First-principles data

crystal	space group	system	theory	remark	formation enthalpy [eV atom⁻¹]	measured
Ag4 Au4 Pt1	I4/mmm, #139	-	r2SCAN	-	-0.06	-
Al2 F5 Pd1	P4/mmm, #123	-	r2SCAN	-	-1.24	-
Al4 In2 N3 P3	Cm, #8	-	optPBE-vdW	doubtful: it includes the strain energy of another functional's geometry	-0.61	-
Al1 Fe2 Ga1 Rh2 Ti2	P$\bar{4}$m2, #115	-	LDA	doubtful: it includes the strain energy of another functional's geometry	-0.76	-
Y2Sc2O	P4/mmm	-	MACE-MPA-0 (machine-learned potential)	-	-1.18	-
Ag1 Y1	Cmcm, #63	-	HSE06	-	-0.31	Ag1 Y1 (Pm-3m): formation enthalpy = -53.6 kJ/mol
Au3 Pd4 Ta1	I4/mmm, #139	-	PET-OMat-S (machine-learned potential)	-	-0.28	-
Zn4C	Pm-3m	-	RPA@r2SCAN	doubtful: it includes the strain energy of another functional's geometry	0.57	-
Cu1 Sb1 Sn1	I4mm, #107	-	r2SCAN+D3(BJ)	-	0.24	-
Ti4NbC3N2	R-3m	-	SevenNet-0 (machine-learned potential)	-	-1.22	-
disilver oxide	Imma, #74	-	AM05	-	0.03	Ag2O (phase not stated): formation enthalpy = -31 kJ/mol (from decomposition to the elements)
calcium indium sulfide	I422, #97	-	r2SCAN	-	-1.15	-
Cd1 Cl3 Li1	Cmc2$_{1}$, #36	-	vdW-DF-C09	doubtful: it includes the strain energy of another functional's geometry	-1.71	-
Co2 Cu1 La4	R$\bar{3}$m, #166	-	MACE-MPA-0 (machine-learned potential)	-	-0.06	-
Br1 H1 N2 Sr4	R$\bar{3}$m, #166	-	r2SCAN	-	-1.18	-
Bi1 La1 Te1	P4/nmm, #129	-	vdW-DF-cx	-	-1.27	-
CaIn2Sb	P4/mmm	-	optPBE-vdW	-	-0.45	-
Ir1 Mg1 Rh1 Zr1	P$\bar{4}$2m, #111	-	r2SCAN	-	-0.82	-
AlGa	Pm-3m	-	PBEsol	-	0.07	-
Lu1 Mn2 Sn2	I4/mmm, #139	-	SCAN+rVV10	not the ground state; doubtful: it includes the strain energy of another functional's geometry	-0.23	-
Pt2 Sc1 Sn1	Cmcm, #63	-	HSE06	-	-1.10	-
Ir5 Mn1 Nb2	Amm2, #38	-	PBEsol	-	-0.54	-
Cd3 Mn1 Te4	R3m, #160	ferromagnetically ordered	r2SCAN	-	-0.56	-
CsRhS2	R-3m	-	LDA	-	-1.09	-
Co2 Fe2 In1	R$\bar{3}$m, #166	-	LDA	-	0.11	-
MgZnBi4Se8	R3m	-	PBEsol	-	-0.42	-
Ag2SiSe3	Cmc21	-	SCAN	-	-0.28	-
Ag1 In1 Sb1	R3m, #160	-	PBEsol	doubtful: it relaxed to a cell whose proportions differ from the given one's by over 8%	0.11	-
Hf6 O2 Ti1 Zr1	P4/mmm, #123	-	SevenNet-l3i5 (machine-learned potential)	-	-0.89	-
As2 Bi2 Hf3 Ti1	P$\bar{6}$m2, #187	-	r2SCAN	-	-0.72	-
C4H4GaI3N2	P-1	-	HSE06+D3(BJ)	doubtful: it includes the strain energy of another functional's geometry	-0.27	-
Ir2 Sc4 Tl1	R$\bar{3}$m, #166	-	vdW-DF-C09	doubtful: it includes the strain energy of another functional's geometry	-0.66	-